compound; space group; case; functional; remark; result; measured
K2SnCl6; P-3m1; -; HSE06; -; "ρ_calc 2.446 g/cm^3; nearest-neighbor distance averaged over all atoms 2.638 Å; lattice parameter a 7.105 Å; unit-cell edge length c 6.359 Å; mean nearest-neighbour (NN) distance of potassium for a coordination number of 15 3.806 Å"; K2SnCl6 (cubic, Fm-3m): density 2.71 g/cm³
AcRbTe2; P6_3/mmc; -; r2SCAN; -; "ρ_calc 5.344 g/cm^3; nearest-neighbor distance averaged over all atoms 3.452 Å; lattice parameter a 4.866 Å; unit-cell edge length c 17.20 Å; ⟨dNN⟩ (Rb site, 6-fold coordination) 3.737 Å"; -
zinc tungsten oxide (ZnWO4); I4_1/a; -; r2SCAN; -; "ρ_calc 7.770 g/cm^3; nearest-neighbor distance averaged over all atoms 1.840 Å; lattice parameter a 4.814 Å; mean nearest-neighbour (NN) distance of zinc for a coordination number of 8 2.306 Å"; ZnWO4 (P2/c): density 7.8 g/cm³ (experimental density)
InSc3LaN5; Imm2; -; HSE06; -; "ρ_calc 5.823 g/cm^3; nearest-neighbor distance averaged over all atoms 2.236 Å; lattice parameter a 3.320 Å; b-axis length 4.585 Å; unit-cell edge length c 17.18 Å; ⟨dNN⟩ (La site, 6-fold coordination) 2.505 Å"; -
Sr2PtSe; R-3m; -; r2SCAN; doubtful: two programs disagree under PBEsol; ρ_calc 6.225 g/cm^3; -
GaZnAgSr; R3m; -; r2SCAN; -; "ρ_calc 5.785 g/cm^3; nearest-neighbor distance averaged over all atoms 2.792 Å; lattice parameter a 4.456 Å; unit-cell edge length c 16.56 Å; ⟨dNN⟩ (Ag site, 6-fold coordination) 2.717 Å"; -
Al5N2Sb3; Imm2; -; r2SCAN; -; ρ_calc 4.463 g/cm^3; -
KF2H; P6_3/mmc; -; r2SCAN; -; "ρ_calc 1.908 g/cm^3; nearest-neighbor distance averaged over all atoms 1.516 Å; lattice parameter a 4.041 Å; unit-cell edge length c 9.611 Å; ⟨dNN⟩ (K site, 6-fold coordination) 2.655 Å"; KF2H (I4/mcm): density 2.37 g/cm³
Rb2SrPb2Se4; C2/m; -; r2SCAN; -; "ρ_calc 5.212 g/cm^3; nearest-neighbor distance averaged over all atoms 2.958 Å; lattice parameter a 18.64 Å; b-axis length 4.338 Å; unit-cell edge length c 8.831 Å; ∠(a, c) of the conventional cell 118.1 deg"; -
Ta2ZrMoP4; Pmm2; -; r2SCAN; -; "ρ_calc 8.661 g/cm^3; nearest-neighbor distance averaged over all atoms 2.527 Å; lattice parameter a 3.307 Å; b-axis length 6.688 Å; unit-cell edge length c 5.833 Å; ⟨dNN⟩ (Zr site, 6-fold coordination) 2.609 Å"; -
defect chalcopyrite cadmium gallium sulfide; I-4; -; r2SCAN; -; "ρ_calc 3.952 g/cm^3; nearest-neighbor distance averaged over all atoms 2.322 Å; lattice parameter a 5.595 Å; unit-cell edge length c 10.20 Å; ⟨dNN⟩ (Cd site, 4-fold coordination) 2.547 Å"; density 4.03 g/cm³ (defect chalcopyrite), a = 5.577, c = 10.08 Å (thiogallate)
Ba2CaS3; P-3m1; -; r2SCAN; -; "ρ_calc 3.843 g/cm^3; nearest-neighbor distance averaged over all atoms 3.061 Å; lattice parameter a 4.363 Å; unit-cell edge length c 10.77 Å; ⟨dNN⟩ (S site, 6-fold coordination) 3.096 Å"; -
Ir5Mo; Cmmm; -; r2SCAN; -; "ρ_calc 20.36 g/cm^3; nearest-neighbor distance averaged over all atoms 2.689 Å; lattice parameter a 3.859 Å; b-axis length 11.54 Å; unit-cell edge length c 3.874 Å; ⟨dNN⟩ (Mo site, 12-fold coordination) 2.710 Å"; -
Ba2Cu; P-3m1; -; r2SCAN; -; "ρ_calc 3.825 g/cm^3; nearest-neighbor distance averaged over all atoms 3.232 Å; lattice parameter a 4.699 Å; unit-cell edge length c 7.678 Å; ⟨dNN⟩ (Cu site, 6-fold coordination) 3.232 Å"; -
Co2V3Zr; Fmm2; -; r2SCAN; -; "ρ_calc 7.260 g/cm^3; nearest-neighbor distance averaged over all atoms 2.439 Å; lattice parameter a 4.967 Å; b-axis length 8.347 Å; unit-cell edge length c 7.986 Å; mean nearest-neighbour (NN) distance of vanadium for a coordination number of 15 2.873 Å"; -
IrNaTe2; R3m; -; r2SCAN; -; "ρ_calc 7.550 g/cm^3; nearest-neighbor distance averaged over all atoms 2.827 Å; lattice parameter a 4.054 Å; unit-cell edge length c 21.80 Å; ⟨dNN⟩ (Te site, 3-fold coordination) 2.689 Å"; -
AlZn; Cm; -; r2SCAN; -; "ρ_calc 5.009 g/cm^3; nearest-neighbor distance averaged over all atoms 2.753 Å; lattice parameter a 9.189 Å; b-axis length 2.783 Å; unit-cell edge length c 7.876 Å; ∠(a, c) of the conventional cell 114.2 deg"; -
Pt3NiTi4Ge4; P-43m; -; r2SCAN; -; "ρ_calc 9.226 g/cm^3; nearest-neighbor distance averaged over all atoms 2.495 Å; lattice parameter a 5.874 Å; mean nearest-neighbour (NN) distance of platinum for a coordination number of 8 2.569 Å; mean nearest-neighbour (NN) distance of nickel for a coordination number of 8 2.470 Å"; -
Sc4BSe3; Cmmm; -; r2SCAN; -; "ρ_calc 4.633 g/cm^3; nearest-neighbor distance averaged over all atoms 2.553 Å; lattice parameter a 7.657 Å; b-axis length 10.73 Å; unit-cell edge length c 3.731 Å; ⟨dNN⟩ (B site, 6-fold coordination) 2.461 Å"; -
zinc-blende ZnS; F-43m; uniaxial strain ∥ [001]: -1%; r2SCAN; -; "ρ_calc 4.151 g/cm^3; nearest-neighbor distance averaged over all atoms 2.331 Å; minimum first-shell coordination distance d_min of Zn 2.331 Å; d_max from Zn to its first coordination shell 2.331 Å; average lateral strain 0.376 %"; unstrained ZnS (sphalerite, F-43m): density 4 g/cm³ (specific gravity)
AgTi; P4/mmm; -; r2SCAN; -; "ρ_calc 7.702 g/cm^3; nearest-neighbor distance averaged over all atoms 2.821 Å; lattice parameter a 2.821 Å; unit-cell edge length c 4.220 Å; ⟨dNN⟩ (Ag site, 12-fold coordination) 2.876 Å"; a = 2.902, c = 4.077 Å (diffraction)
Sn2Sc2La2N; I4/mmm; -; r2SCAN; -; "ρ_calc 5.962 g/cm^3; nearest-neighbor distance averaged over all atoms 2.637 Å; lattice parameter a 4.558 Å; unit-cell edge length c 16.60 Å; ⟨dNN⟩ (Sn site, 9-fold coordination) 3.225 Å"; -
Pt2YSc; P4/mmm; -; r2SCAN; -; "ρ_calc 11.24 g/cm^3; nearest-neighbor distance averaged over all atoms 2.886 Å; lattice parameter a 3.361 Å; unit-cell edge length c 6.854 Å; ⟨dNN⟩ (Sc site, 14-fold coordination) 3.072 Å"; -
columbium carbide (NbC); Cmcm; -; r2SCAN; -; "ρ_calc 7.006 g/cm^3; nearest-neighbor distance averaged over all atoms 2.172 Å; lattice parameter a 3.121 Å; b-axis length 10.27 Å; unit-cell edge length c 3.105 Å; ⟨dNN⟩ (C site, 2-fold coordination) 2.187 Å"; NbC (rock-salt, Fm-3m): density 7.6 g/cm³